Computed values

Formula; Space group; System; Functional; Result; experiment
TeSe; C2, no. 5; -; r2SCAN+D3(BJ); "average nearest-neighbor distance around Te (CN = 2) 2.612 Å; average nearest-neighbor distance around Se (CN = 2) 2.612 Å"; -
ordered CdS₀.₅Se₀.₂₅Te₀.₂₅; Cm, no. 8; (010) surface plane, t_film = 10.7 Å; r2SCAN meta-GGA; specific surface energy 0.3 J/m²; -
L12 TiPd3; Pm-3m; -; DFT (PBEsol); lattice parameter a 3.870 Å; a = 3.82 Å (diffraction)
Sc3AlN4; C2/m; neutral Sc vacancy (site 2 of 3), 48-atom cell, from the pure elements; r2SCAN meta-GGA; formation energy E_f 9.7 eV; -
ordered Sc₀.₆Al₀.₃In₀.₁N; Pm, no. 6; -; DFT (PBEsol); "average nearest-neighbor distance around In (CN = 6) 2.245 Å; average nearest-neighbor distance around Al (CN = 6) 2.122 Å"; -
NaSn2As2; R-3m; (11-20) surface, 4.1 Å film; DFT (PBE); DOS within ~0.2 eV of E_F 0.473 states/eV per atom; -
ordered W₀.₅Mo₀.₅; Cmmm, no. 65; -; vdW-DF; DOS within ~0.2 eV of E_F 0.550 states/eV per atom; -
ordered Ga₀.₁₂₅Al₀.₈₇₅; R-3m, no. 166; (11-20) surface plane, t_film = 6.9 Å; r2SCAN+D3(BJ)-ATM; work function 4.1 eV; -